Calculated properties

When CaLiP (P63/mmc) is calculated with PET-OMat-S (machine-learned potential) (remark: without LO-TO splitting), the top optical phonon is 454 cm⁻¹.
We ran MACE-MPA-0 (machine-learned potential) on LaGd$_5$IrSe$_2$ (Amm2) and found that its energy of formation is -0.90 eV per atom.
When MgYAg$_2$ (P4/mmm) is calculated with PET-OMat-S (machine-learned potential) (remark: without LO-TO splitting), the top optical phonon is 194 cm⁻¹.
When Al$_5$N$_3$O$_3$ (Pmm2) is calculated with LAK (remark: doubtful: it includes the strain energy of another functional's geometry), the energy of formation is -2.30 eV per atom.
When ordered Ba$_{0.75}$Ca$_{0.25}$S (I4/mmm) is calculated with GGA-PBEsol, the energy relative to the P4/mmm order is -4.000 meV/atom.
When thortveitite-type magnesium pyroarsenate (C2/m) (under uniaxial strain of +2% in the [010] direction) is calculated with mTASK, the hole mass (harmonic mean over directions) is 1.620 m_e and the median energy of the optical transitions is 13.15 eV.
We ran r2SCAN meta-GGA on Zr$_2$PbB (R$\bar{3}$m) and found that its density is 8.313 g/cm³, its mean distance to the nearest neighbour is 2.594 Å, its lattice constant a is 3.500 Å, its lattice constant c is 22.61 Å and its mean distance from the Pb site to its 6 nearest neighbours is 3.212 Å.
When Pt$_5$NiPdSi$_2$ (I$\bar{4}$m2) is calculated with r2SCAN meta-GGA, the lattice constant a is 3.888 Å, the lattice constant c is 18.87 Å, the density is 13.93 g/cm³, the mean distance to the nearest neighbour is 2.430 Å, the shortest distance from Si to its first shell of neighbours is 2.384 Å and the longest distance from Si to its first shell of neighbours is 2.413 Å.
We ran TPSS on La2CrRu3P4 (P-4m2) and found that its density of states within about 0.2 eV of the Fermi level is 0.589 states/eV per atom, its spin polarisation near the Fermi level is -2.63 % and its largest spin moment on one atom is 2.685 μB.
We ran rev-vdW-DF2 on tungsten diselenide (P$\bar{6}$m2) (under an applied pressure of 2 GPa) and found that its volume is 21.5 Å³ per atom. As measured, WSe2 (P63/mmc) at ambient pressure has a volume of 20.26 Å³/atom (diffraction).
We ran vdW-DF-cx on Ba$_2$Ag$_3$Se$_2$S$_2$ (I4/mmm) and found that its energy of formation is -1.10 eV per atom.
When Hf$_2$TaSi$_2$ (P4/mbm) is calculated with LAK (remark: doubtful: it includes the strain energy of another functional's geometry), the energy of formation is -0.79 eV per atom.
We ran PET-MAD-S 1.6 (machine-learned potential) on MgCd3Se2Te2 (Cmm2) and found that its lowest optical phonon at the zone centre (negative if imaginary) is 38.03 cm⁻¹.
When HfPdAgAl (P$\bar{4}$2m) is calculated with optB86b-vdW, the density of states within about 0.4 eV of the Fermi level is 0.408 states/eV per atom.
When ordered W$_{0.5}$Mo$_{0.5}$S$_{0.5}$Se$_{1.5}$ (P2$_1$/m) (under an applied pressure of 0.5 GPa) is calculated with HSE06@PBE, the calculated band gap is 1.28 eV.
When ordered Ga$_{0.2}$Al$_{0.8}$N (I4/m) (-4.5% axial strain along [100] at fixed cross-section) is calculated with mBJ, the mean electron mass is 0.43 electron masses.